DFT results

K2 Mg3 P4 Si1 (space group C222) by HSE06 → calculated smallest valence-to-conduction band separation at the same k-point 2.48 eV
dolomite-type BaTi(BO3)2 (space group R-3) by HSE06 → calculated smallest valence-to-conduction band separation at the same k-point 4.36 eV, calculated band gap including spin-orbit coupling 4.34 eV, crystallographic density D_x 4.16 g/cm³, E_hull (compound itself excluded from the hull) 1 meV atom⁻¹
Ba1 La2 O5 Pd1 (space group P4/mbm) by r2SCAN → calculated smallest valence-to-conduction band separation at the same k-point 2.82 eV
As3 In5 Se3 (space group Pmm2) by HSE06 → calculated smallest valence-to-conduction band separation at the same k-point 0.87 eV, calculated band gap including spin-orbit coupling 0.84 eV
Cd1 In2 S4 (space group I-4) by HSE06 → calculated smallest valence-to-conduction band separation at the same k-point 2.54 eV, calculated band gap including spin-orbit coupling 2.51 eV; vs lab value: Cd1 In2 S4 (Fd-3m): smallest direct gap 2.62 eV (300 K, absorption); Cd1 In2 S4 (spinel, Fd-3m): band gap 2.2 eV (298 K, indirect)
wurtzite GaN (space group P63mc) by HSE06 → calculated smallest valence-to-conduction band separation at the same k-point 3.25 eV, calculated band gap including spin-orbit coupling 3.24 eV; vs lab value: band gap 3.4 eV (hexagonal), band gap 3.4 eV (wurtzite, at Γ)
BaMnO4 (space group Pnma) by r2SCANh → calculated smallest valence-to-conduction band separation at the same k-point 1.29 eV, calculated band gap including spin-orbit coupling 1.23 eV, crystallographic density D_x 4.68 g/cm³, E_hull (compound itself excluded from the hull) 89 meV atom⁻¹; vs lab value: density 4.85 g/cm³ (298 K)
zinc-blende AlAs (space group F-43m) by HSE06 → calculated smallest valence-to-conduction band separation at the same k-point 2.96 eV, calculated band gap including spin-orbit coupling 1.97 eV; vs lab value: smallest direct gap 3.0 eV (300 K), band gap 2.15 eV (zincblende, 300 K, indirect, excitonic gap, photoluminescence)
Mg3ZnS4 (space group P-43m) by HSE06 → calculated smallest valence-to-conduction band separation at the same k-point 4.12 eV
calcite-type ScBO3 (space group R-3c) by r2SCAN+rVV10 → calculated smallest valence-to-conduction band separation at the same k-point 4.84 eV
Ca2 Mo1 O6 Ta1 (space group P2_1/c) by r2SCAN+U → calculated smallest valence-to-conduction band separation at the same k-point 2.74 eV
Cd3Se2S (space group Cc) by HSE06 → calculated smallest valence-to-conduction band separation at the same k-point 1.64 eV, crystallographic density D_x 5.26 g/cm³, E_hull (compound itself excluded from the hull) 4 meV atom⁻¹
Cs1 Nd1 Te3 Zn1 (space group Cmcm) by HSE06 (remark: 4f levels left out) → calculated smallest valence-to-conduction band separation at the same k-point 2.05 eV, calculated band gap including spin-orbit coupling 1.78 eV
Ag1 Cd1 Cu1 S4 Si1 (space group Pc) by HSE06 → calculated smallest valence-to-conduction band separation at the same k-point 2.54 eV, calculated band gap including spin-orbit coupling 2.52 eV
Ca3 Ge1 N3 (space group R-3) by HSE06 → calculated smallest valence-to-conduction band separation at the same k-point 1.64 eV
Ba1 C1 Cl1 N1 S1 (space group P2_1/m) by HSE06 → calculated smallest valence-to-conduction band separation at the same k-point 5.38 eV
Rb7O3F (space group Cmcm) by HSE06 → calculated smallest valence-to-conduction band separation at the same k-point 2.34 eV
Ga2 S2 Se1 (space group I4_1md) by r2SCAN+rVV10 → calculated smallest valence-to-conduction band separation at the same k-point 2.91 eV
O6 Sc1 Y3 (space group Ia-3) by HSE06 → calculated smallest valence-to-conduction band separation at the same k-point 5.38 eV
Al1 Cu1 O4 Zn2 (space group I-42m) by HSE06 → calculated smallest valence-to-conduction band separation at the same k-point 1.34 eV
Pb1 S2 Sn1 (space group Pmc2_1) by HSE06 → calculated smallest valence-to-conduction band separation at the same k-point 1.58 eV
Br5 Li2 Tl1 (space group Cm) by HSE06 → calculated smallest valence-to-conduction band separation at the same k-point 2.62 eV, calculated band gap including spin-orbit coupling 2.48 eV
Ag1 In1 Te4 Zn2 (space group I-42m) by HSE06 → calculated smallest valence-to-conduction band separation at the same k-point 1.47 eV, calculated band gap including spin-orbit coupling 1.19 eV, crystallographic density D_x 5.69 g/cm³, E_hull (compound itself excluded from the hull) 9 meV atom⁻¹
Dy2 Fe1 O7 Sb1 (space group Imma) by r2SCAN+U (remark: 4f levels left out) → calculated smallest valence-to-conduction band separation at the same k-point 2.58 eV, calculated band gap including spin-orbit coupling 2.40 eV
beta′-Gd2Mo3O12 by HSE06 → calculated smallest valence-to-conduction band separation at the same k-point 5.11 eV
Ga1 P3 Sr3 (space group Cmce) by r2SCAN → calculated smallest valence-to-conduction band separation at the same k-point 1.03 eV
Ca1 Ga2 P2 (space group P6_3/mmc) by HSE06 → calculated smallest valence-to-conduction band separation at the same k-point 1.55 eV, crystallographic density D_x 3.80 g/cm³, E_hull (compound itself excluded from the hull) -32 meV atom⁻¹; vs lab value: density 3.853 g/cm³ (hexagonal, single crystal, 200 K, X-ray density)
Sn3GeTe4 (space group R3m) by HSE06 → calculated smallest valence-to-conduction band separation at the same k-point 0.33 eV
Gd2 Ge1 O5 (space group P2_1/c) by HSE06 → calculated smallest valence-to-conduction band separation at the same k-point 5.63 eV, calculated band gap including spin-orbit coupling 5.62 eV
KPb2(CO3)2F (space group P63/mmc) by HSE06 → calculated smallest valence-to-conduction band separation at the same k-point 4.91 eV; vs lab value: band gap 3.9 eV (UV-vis absorption edge)
Au2 Hg1 Se2 Sn1 Te2 (space group C2) by HSE06+D3 → calculated smallest valence-to-conduction band separation at the same k-point 1.72 eV, calculated band gap including spin-orbit coupling 1.39 eV, crystallographic density D_x 8.48 g/cm³, E_hull (compound itself excluded from the hull) 122 meV atom⁻¹
cubic GeTe (space group Fm-3m) by HSE06 → calculated smallest valence-to-conduction band separation at the same k-point 0.42 eV, calculated band gap including spin-orbit coupling 0.28 eV; vs lab value: GeTe (amorphous): optical gap 0.52 eV (298 K, photon energy where absorption coefficient is 100 cm-1)